Calculated properties

compound & functional & remark & maximum zone-center phonon frequency (no LO-TO splitting) [cm^-1] & experimental value \\
\hline
2H β-gallium selenide & PBE+D3(BJ) & without LO-TO splitting & 304 & highest zone-centre phonon 306.4 cm⁻¹ (hexagonal layered (beta), single crystal, Raman scattering) \\